[MACE-MPA-0 (machine-learned potential)] GeTiCSn (space group Pmm2) (remark: doubtful: it relaxed to a cell whose proportions differ from the given one's by over 8%; without LO-TO splitting): highest-frequency Γ mode without LO–TO splitting = 547 cm^-1
[DFT-LDA] anti-rutile Ti2N, +3% uniaxial strain along [100], other dimensions held: density of states N(E) averaged over approximately EF ± 0.2 eV = 0.486 states/eV per atom, strain energy Es = 11.12 meV per atom, uniaxial normal stress (compression negative) = 9.785 GPa
[PBE0] ordered Al0.75In0.25N (space group P-43m, #215), on the lattice of InGa3N4: computed band gap = 3.78 eV
[DFT-LDA] Ga2AlPAs2 (space group Imm2, #44), +1.2% uniaxial strain along [001]: average volume per atom = 21.6 Å³ per atom
[LAK] CuCrS2 (space group R3m, #160), +2% biaxial strain in the (0001) plane: maximum atom-resolved spin moment = 3.066 μB [measured: unstrained CuCrS2 (R3m): ordered moment = 2.37 μB (for Cr, by neutron diffraction)]
[GGA-PBEsol] Pd2InGe (space group Pmn2_1, #31): formation enthalpy = -0.50 eV atom⁻¹
[GGA-PBE] ordered Ga0.75Al0.25N (space group R-3m, #166), +1.5% biaxial strain in the (0001) plane: harmonic mean of the directional hole effective masses = 0.726 m0, strain energy Es = 6.615 meV per atom, half-trace of the in-plane stress tensor (compression negative) = 8.050 GPa
[HSE06@PBE] InGaO3 (space group R-3): computed smallest direct gap = 3.151 eV [measured: InGaO3 (β-Ga2O3 type, C2/m): band gap = 3.3 eV (approximate)]
[GGA-PBEsol] Fe5Co3 (space group Im-3m), +1.6% biaxial strain in the (001) plane, other dimensions held: mean NN distance = 2.453 Å, shortest center-to-vertex distance in the Fe coordination polyhedron = 2.453 Å, distance from Fe to its farthest first-shell neighbor = 2.453 Å
[HSE06@PBE] Y2HfGeO7 (space group Cm, #8), +0.8% uniaxial strain along [010]: computed band gap = 6.06 eV
[DFT-LDA] CrCoI4 (space group Cmmm, #65), at 2 GPa: net magnetic moment μ = 0.18 μB per atom
[r²SCAN] WRuS4 (space group P2_1/c, #14), at 5 GPa: density of states N(E) averaged over approximately EF ± 0.4 eV = 0.566 states/eV per atom